Calculated properties

vdW-DF3-opt2 gives CsAs4O6Cl in P6/mmm a total magnetic moment per atom of 0.00 μB/atom.

r2SCAN predicts that AlVO4 in P-1 has a total magnetic moment per atom of 0.00 μB/atom.

HSE06 with charged-cell correction predicts that a 4H-SiC crystal grown in hydrogen (10^−1 bar, 1350 °C, anion share 0.6) with Al incorporated at 10^18.3 cm⁻³ (remark: hydrogen from H2 or its compound with the anion, whichever gives it the lower chemical potential) has an acceptor level measured from the valence-band edge of 0.213 eV.

r2SCAN predicts that As1 Te2 Zr2 in R-3m has a mean atomic volume of 27.1 A^3/atom.

r2SCAN predicts that Ti2Mo5S13 in P63/m has a total magnetic moment per atom of 0.00 μB/atom.

r²SCAN+rVV10 predicts that Hf2 N2 Po1 in P2_1/m has a ΔH_f of -1.57 eV atom⁻¹.

Our DFT code (PBEsol) predicts that Cu: the Cu(100) surface with 1 Cu, 1 O and 1 H added, structure 47287d has a total energy change from the initial state of -0.15 eV.

r2SCAN predicts that AcPaO4 in R-3m has a mean atomic volume of 14.9 A^3/atom.

r2SCAN predicts that glaserite-type K3YV2O8 has a total magnetic moment per atom of 0.00 μB/atom.

r2SCAN predicts that CdUO4 in R-3m has a calculated density of 9.12 g/cm³, an energy relative to competing phases of 17 meV/atom and a cohesive energy (E_coh) of 5.62 eV atom⁻¹.

r2SCAN gives a (11-22)-oriented Al4 Zr5 surface in P6_3/mcm an E_vac − E_F of 4.02 eV.

VASP (PBE, one k-point) gives Te–Al in 4 µm of silicon, doped to 1e16 cm⁻³ a first defect level above the valence band maximum of 0.834 eV, a conduction band edge minus last level energy of 0.321 eV and a log10 of the dark current density of -20.0 A/cm².

PBE predicts that Ba2 Cu1 S1 in P-3m1 has a total magnetic moment per atom of 0.00 μB/atom.

r2SCAN gives Al4 Co1 Tc1 in P6_222 a calculated density of 5.44 g/cm³ and a cohesive energy (E_coh) of 4.67 eV atom⁻¹.

r²SCAN+rVV10 predicts that a (100)-oriented spinel Y2CdSe4 surface has a specific surface energy of 0.69 J/m².

PBE predicts that the (210) surface of LaCu in Pm-3m (remark: perhaps lowered by a distortion) has a specific surface energy of 0.88 J/m².

PBEsol gives an isolated Sb atom in bulk Ag subjected to −1 GPa at 390 °C (remark: positive pressure is hydrostatic tension) a solute relaxation volume of 6.74 Å^3 and a jump-rate prefactor of 2.10 THz.

As measured, LiYF4 (I41/a) has a density of 3.99 g/cm³ (tetragonal, single crystal, undoped). r2SCAN predicts that YLF (yttrium lithium fluoride) has a calculated density of 4.00 g/cm³, an energy relative to competing phases of -10 meV/atom and a cohesive energy (E_coh) of 5.58 eV atom⁻¹.

r²SCAN+rVV10 gives a (001)-oriented Bi1 Ge1 Hf3 V1 surface in P4/nmm an E_vac − E_F of 4.54 eV.

the study of doping limits (r²SCAN+rVV10, against HSE06's band edges) gives Mg2 Se4 Sn1 in Pnma a p-type dopability limit above the valence band edge of 0.57 eV and an n-type doping limit below the CBM of 0.34 eV.

r2SCAN gives a (111)-oriented Hf1 Ir1 Si1 surface in Pnma a specific surface energy of 2.38 J/m².

HSE06 predicts that ThNI in P4/nmm has a theoretical minimum direct band gap of 3.72 eV.

VASP (PBEsol) gives CuAlO2, doped with 10^15.8 cm⁻³ Mg, grown at 500 °C with anion share 1 and copper share 0.5 and 10^−2 bar of hydrogen, annealed at 500 °C (remark: hydrogen from H2 or its compound with the anion, whichever gives it the lower chemical potential) a log₁₀ of the solubility C_sol in cm⁻³ of 21.47 and a dopant supersaturation of -1.14 eV.

r2SCAN gives K2SrBr3Cl in C2 a mean atomic volume of 31.3 A^3/atom.

r²SCAN+rVV10 gives Cl3 In1 Mg1 in R-3 a mean atomic volume of 27.4 A^3/atom.

rev-vdW-DF2 predicts that the (001) facet of tin dichloride difluoride (SnCl2F2) in I4/mmm has a valence band maximum below the vacuum level of 8.17 eV.

HSE (33% exact exchange) defect calculations gives GaP:Mg (N_Mg = 10^18.3 cm⁻³, T_growth = 900 °C, anion share = 0.6) an acceptor level measured from the valence-band edge of 0.0392 eV.

r2SCAN gives interstitial H in Al3 Ni5 Si7 in C2 a binding energy for single-H insertion of -1.03 eV, a volume change on inserting one H atom of 2.9 Å^3 and a Δμ_tot of the cell upon incorporation of a single H atom of 0.00 Bohr magnetons.

r²SCAN+rVV10, against HSE06's band edges predicts that interstitial H in α-thorium(IV) chloride has a depth of the hydrogen interstitial donor level below the conduction band edge of 1.98 eV, an acceptor ionisation energy (E_A − E_V) of 3.41 eV and a min(E_T − E_V, E_C − E_T) for the deepest defect level of 1.98 eV.

In the lab, Al4CO4 (Cmc21) shows a formation enthalpy of -2303 kJ/mol (powder, 298.15 K, vapour pressure measurements). r2SCAN predicts that aluminum tetraoxycarbide (Al4CO4) in Cmc2_1 has a ΔH_f of -2.51 eV atom⁻¹.

r2SCAN gives the neutral Al vacancy in Al2 Cs2 O10 Si3 in Fdd2 (under aluminum-rich conditions) an energy of formation of 13.30 eV.

r²SCAN+rVV10 predicts that ordered Ba0.25Ca0.75Te in R-3m has a total magnetic moment per atom of 0.00 μB/atom.